rSCAN predicts that Hf2Rh (space group No. 139) has a computed band gap of 0.00 eV. In the lab, Hf2Rh (Ti2Ni type, Fd-3m) shows a band gap of 0 eV (a metal, no gap).

LDA gives MnSe (space group No. 63) (keeping the TiSe lattice) a magnetic moment of 1.93 μB per atom.

HSE06 predicts that SrCaFeN2 (space group No. 12) (uniaxial strain ε = -1.5% along [100]) has a computed smallest direct gap of 2.215 eV, a largest spin moment on one atom of 3.220 μB, an energy relative to the unstrained cell of 0.524 meV/atom and a uniaxial stress, positive in tension of -0.569 GPa.

PBEsol predicts that Ta2Pd2AlIn (space group No. 115) has a lowest optical phonon at the zone centre (negative if imaginary) of 107.6 cm⁻¹.

rVV10 gives SnWS4 (space group No. 160) a lowest optical phonon at the zone centre (negative if imaginary) of 23.32 cm⁻¹.

r2SCAN predicts that SrCa3Au4 (space group P3m1) has a lattice constant a of 4.700 Å, a lattice constant c of 12.78 Å, a density of 6.764 g/cm³ and a mean distance to the nearest neighbour of 2.930 Å.

HSE06 predicts that Mg3MnO4 (space group No. 65) (remark: doubtful) has a hole mass (harmonic mean over directions) of 2.358 m_e.

LAK predicts that IrNiSi4 (space group R-3m) has a density of states within about 0.2 eV of the Fermi level of 0.179 states/eV per atom.

PBEsol predicts that TiFePt2 (space group No. 139) has an elastic constant C12 of 200.2 GPa, an elastic constant C13 of 163.1 GPa, an elastic constant C33 of 373.1 GPa, an elastic constant C44 of 141.6 GPa, a largest spin moment on one atom of 2.584 μB and a Poisson's ratio (Hill average) of 0.277.

HSE06 gives Cu6SiO8 (space group No. 216) a largest spin moment on one atom of 0.674 μB.

LDA gives alpha-MoB (uniaxial strain ε = -1.5% along [001]) a density of states within about 0.2 eV of the Fermi level of 0.327 states/eV per atom.

r2SCAN gives CaSiN2 (space group P4/nmm) a volume of 11.5 Å³ per atom. In experiments on CaSiN2 (Pbca), the volume is 12.11 Å³/atom (150 K, diffraction).

PBEsol+D3(BJ) predicts that GaBiSe2Te (space group No. 156) ((0001) in-plane biaxial strain of +1.6%) has a density of states within about 0.2 eV of the Fermi level of 0.076 states/eV per atom.

PBEsol+DMFT predicts that V5Ru4Co (space group No. 123) ((001) in-plane biaxial strain of -2.25%) has a largest lasting moment of a d shell in the paramagnet of 0.957 μB and a largest instantaneous moment of a d shell of 1.920 μB.

HISS predicts that CrAu4 (space group No. 87) (magnetic configuration: parallel) has a magnetic moment of 0.87 μB per atom.

PBEsol+DMFT gives BaAg2MnTe4 (space group I222) a computed band gap of 0.00 eV.